{"compound": "tetragonal Sr2TiSnO6", "space_group": "I4/m", "system": "(100) face, film thickness 11.3 Å", "method": "PBE", "surface energy γ [J m⁻²]": 0.9}
{"compound": "tetragonal Si3C2Ge", "space_group": "I-4m2", "system": "N_C, 1/10 substitution", "method": "PBE", "density of states N(E) averaged over approximately E_F ± 0.4 eV [states/eV per atom]": 0.219}
{"compound": "Al2In2PAs3", "space_group": "Amm2", "method": "r²SCAN", "computed energy gap [eV]": 1.4}
{"compound": "monoclinic ZnAg", "space_group": "C2/m", "method": "PBEsol", "cell volume per atom [Å^3/atom]": 15, "experiment": "ZnAg (Pm-3m): volume 15.72 Å³/atom (diffraction)"}
{"compound": "TaW3", "space_group": "Cmmm", "method": "PBEsol", "cell parameter a [Å]": 3.176, "length of lattice vector b [Å]": 4.505, "cell length c [Å]": 8.982, "density ρ [g/cm^3]": 18.93, "⟨d_NN⟩ [Å]": 2.725, "shortest nearest-neighbor distance [Å]": 2.715}
{"compound": "Nb2W", "space_group": "Fmmm", "system": "(001) surface, 13.7 Å film", "method": "PBEsol", "surface energy γ [J m⁻²]": 2.4}
{"compound": "Ge2Sb2Te5", "space_group": "Cm", "system": "(010) surface, 9.0 Å film", "method": "HSE06", "computed energy gap [eV]": 0.2, "experiment": "bulk Ge2Sb2Te5 (alloy, P-3m1): optical gap 0.5 eV (optical absorption edge)"}
{"compound": "TaWN2", "space_group": "P3m1", "method": "PBEsol", "density of states N(E) averaged over approximately E_F ± 0.2 eV [states/eV per atom]": 0.757, "average Fermi velocity [10⁵ m/s]": 2.789}
{"compound": "tetragonal Mg5S3Te2", "space_group": "I-4m2", "system": "(100) face, film thickness 8.6 Å", "method": "SevenNet-l3i5 (machine-learned potential)", "surface energy γ [J m⁻²]": 0.4}
{"compound": "Ga2AlAsSb2", "space_group": "I-4m2", "method": "PBEsol", "formation energy from the elements [eV atom⁻¹]": 0.0}
{"compound": "monoclinic Sn2PtS2Se4", "space_group": "Cm", "system": "atomically thin sheet, 2-layer", "method": "PBE+D3(BJ)", "energy of cleavage [J m⁻²]": 0.4}
{"compound": "rhombohedral In2Au3Sb5", "space_group": "R3m", "system": "(11-20) face, film thickness 6.7 Å", "method": "PET-OMat-S (machine-learned potential)", "surface energy γ [J m⁻²]": 0.2}
{"compound": "Ge5Si3", "space_group": "P3m1", "system": "neutral Ge vacancy (site 2 of 5), 32-atom cell, Si-rich", "method": "PBE", "formation energy [eV]": 3.0}
{"compound": "InGaO3 II", "system": "(10-10) face, film thickness 5.8 Å", "method": "PBE+D3(BJ)", "EA [eV]": 4.8}
{"compound": "M-type LuTaO4", "space_group": "C2/c", "method": "HSE06@PBE", "computed energy gap [eV]": 6.0}
{"compound": "SC16 GaAs", "space_group": "Pa-3", "system": "neutral Ga vacancy, 32-atom cell", "method": "PBEsol", "computed energy gap between occupied and unoccupied states [eV]": 0.000}
{"compound": "PtCo2Si6", "space_group": "Immm", "system": "(001) surface, 17.3 Å film", "method": "vdW-DF-cx", "density of states N(E) averaged over approximately E_F ± 0.2 eV [states/eV per atom]": 0.383}
{"compound": "monoclinic PdSeS", "space_group": "P21/c", "system": "(001) face, film thickness 11.1 Å", "method": "PBE", "work function Φ [eV]": 5.0}
{"compound": "tetragonal LaCuAl3", "space_group": "I4mm", "system": "(100) face, film thickness 4.3 Å", "method": "r²SCAN", "work function Φ [eV]": 4.0}
{"compound": "hexagonal ZnTe", "space_group": "P63mc", "system": "(11-20) face, film thickness 10.7 Å", "method": "PBEsol", "E_vac − E_VBM [eV]": 5.3, "experiment": "ZnTe (cubic): ionisation energy 5.76 eV (298 K, photoelectric threshold)"}
{"compound": "orthorhombic Sc2In2AlN5", "space_group": "Imm2", "system": "(010) face, film thickness 9.1 Å", "method": "PBE", "computed smallest valence-to-conduction band gap at the same k-point [eV]": 1.244}
{"compound": "Ru", "system": "(0001) face, film thickness 6.4 Å", "method": "PBEsol", "density of states N(E) averaged over approximately E_F ± 0.2 eV [states/eV per atom]": 0.910}
{"compound": "trigonal Ga2PSb", "space_group": "P3m1", "system": "(11-20) face, film thickness 6.1 Å", "method": "PBEsol", "EA [eV]": 4.7}
{"compound": "willemite-II Si3N4", "space_group": "I-43d", "system": "B_Si, 1/12 substitution", "method": "r²SCAN", "substitution energy [eV]": 2.9}